r2SCAN predicts that In<sub>2</sub>CdSiAs<sub>4</sub> in I-42m, #121 has a volume of 26.2 Å³ per atom.
r2SCAN predicts that lanthanum copper nickel oxide (LaCu<sub>3</sub>Ni<sub>4</sub>O<sub>12</sub>) in Im-3, #204 has a formation energy of -1.29 eV per atom.
r2SCAN+rVV10 predicts that Sc<sub>4</sub>GeSe<sub>3</sub> in I4/mmm, #139 has a calculated band gap of 0.00 eV.
r2SCAN gives iron diantimonide (FeSb<sub>2</sub>) in Pnnm, #58 a density of 7.84 g/cm³, an energy above competing phases of 74 meV/atom, a cohesive energy of 3.18 eV/atom and a states at Fermi level of 0.29 per eV per atom. Experiment gives FeSb2 (Pnnm) a density of 8.27 g/cm³ (marcasite, from X-ray cell).
r2SCAN gives intermetallic Cs<sub>3</sub>LiPb<sub>4</sub> in Cmcm, #63 a formation energy of -0.41 eV per atom.
r2SCAN gives the (131) intermetallic BaCuSn<sub>2</sub> surface in Cmcm, #63 a surface energy of 0.58 J/m².
r2SCAN predicts that MgCoGa2 in P21/c has a bulk modulus of 98 GPa.
r2SCAN gives the (100) surface plane of cadmium zinc oxide (Cd<sub>2</sub>ZnO<sub>3</sub>) in Imm2, #44 a surface energy of 0.92 J/m².
HSE06 with spin-orbit coupling predicts that SnTl<sub>2</sub>As<sub>2</sub>S<sub>6</sub> in P-3, #147 has a calculated band gap of 1.64 eV. Experimentally, it has an optical gap of 1.68 eV (at an unstated temperature, by diffuse reflectance).
r2SCAN+rVV10 predicts that Ba2TiS4 in Pnma has a bulk modulus of 39 GPa.
r2SCAN+rVV10 gives the (101) CuPS<sub>3</sub> surface in P4<sub>2</sub>/mnm, #136 a surface energy of 0.29 J/m².
r2SCAN predicts that silver magnesium aluminum sulfide (AgMg<sub>2</sub>AlS<sub>4</sub>) in I-42m, #121 has a bulk modulus of 64 GPa.